r2SCAN run on Mn2(BO3)(CO3) [P-1] finished: cell volume per atom = 9.7 Å3/atom
r²SCAN+rVV10 run on CoSbS3 [Pnma, orthorhombic] (remark: the crystal is unstable) finished: energy released on O2 uptake = 4.98 eV per molecule
r2SCAN run on MnCoSi4 [P4/mmm, tetragonal] finished: crystal density = 4.96 g/cm³, cohesive energy = 4.66 eV atom⁻¹, Fermi-level density of states = 0.458 per eV per atom
HSE06 run on barium uranate(IV) [Pm-3m, cubic] finished: computed smallest valence-to-conduction band separation at the same k-point = 1.61 eV
r2SCAN run on strontium copper tungstate [I4/m, tetragonal] finished: formation energy = -2.51 eV atom⁻¹
r2SCAN run on GdS [Fm-3m] finished: crystal density = 7.20 g/cm³, energy above the convex hull of competing phases = -246 meV atom⁻¹, cohesive energy = 5.76 eV atom⁻¹, Fermi-level density of states = 0.45 per eV per atom; vs experiment: density 7.26 g/cm³ (cubic), cohesive energy 266 kcal/mol, or 5.77 eV per atom (mass spectrometry)
r2SCAN run on alpha-RuP4 [P21/c] finished: crystal density = 4.57 g/cm³, energy above the convex hull of competing phases = 359 meV atom⁻¹, cohesive energy = 4.14 eV atom⁻¹, Fermi-level density of states = 0.36 per eV per atom; vs experiment: density 4.86 g/cm³ (r (CdP4 type), 298 K, X-ray density)
r2SCAN run on Ca3Co7Ni2B6 [Cmmm, orthorhombic] finished: net spin moment = 0.00 μB/atom
r2SCAN run on Ti2NbC [P63/mmc] finished: computed band gap = 0.00 eV
r2SCAN run on Mg2VPt3 [P4/mmm, tetragonal] finished: modulus of rigidity = 81.1 GPa
r2SCAN run on MnBe [P63mc] finished: net spin moment = 0.50 μB/atom
r²SCAN+U run on MgMnReTcO6 [P1] finished: largest atomic magnetic moment = 4.04 Bohr magnetons, magnetization = 0.54 T, energy gain of the FM state over the most stable alternative spin configuration = 5 meV per magnetic atom
rev-vdW-DF2 run on Zn2NCl [Pna2_1, orthorhombic] finished: cell volume per atom = 17.1 Å3/atom
r2SCAN run on Na2NiP2 [Cmcm, orthorhombic] finished: crystal density = 2.88 g/cm³, energy above the convex hull of competing phases = 16 meV atom⁻¹, cohesive energy = 3.24 eV atom⁻¹
r2SCAN run on CeNi9Si4 [I4/mcm, tetragonal] finished: computed band gap = 0.00 eV; vs experiment: band gap 0 eV (a metal, no gap)
r2SCAN run on La2RhIn8 [P4/mmm, tetragonal], no spin finished: incompressibility = 65 GPa
r2SCAN run on PaCoGe [F-43m] finished: crystal density = 10.56 g/cm³, cohesive energy = 5.52 eV atom⁻¹
r2SCAN run on CsTaTe3 [Cmc2_1, orthorhombic] finished: cell volume per atom = 37.3 Å3/atom
HSE06 run on potassium auride [Fm-3m, cubic] finished: computed smallest valence-to-conduction band separation at the same k-point = 2.65 eV
PBE run on thallium trichlorostannate [Pnma, orthorhombic] finished: cell volume per atom = 34.7 Å3/atom
r2SCAN run on NbBe4Al [Cmmm], no spin finished: formation energy = -0.15 eV atom⁻¹
constrained RPA (on r²SCAN's bands without spin) run on SrRu2O6 [P-31m, trigonal], bands: r2scan finished: U_cRPA (frontier d bands) = 3.0 eV, intra-atomic exchange parameter J_cRPA for the frontier d states = 0.25 eV, U/W (cRPA, frontier d bands) = 1.29, ion-to-ion electron-transfer cost over the orbitals' spread due to hopping = 1.53
r²SCAN+rVV10 run on mercury oxide [I4/m, tetragonal] finished: net spin moment = 0.00 μB/atom
r2SCAN run on TiSi2O6 [C2/c, monoclinic] finished: computed band gap = 3.88 eV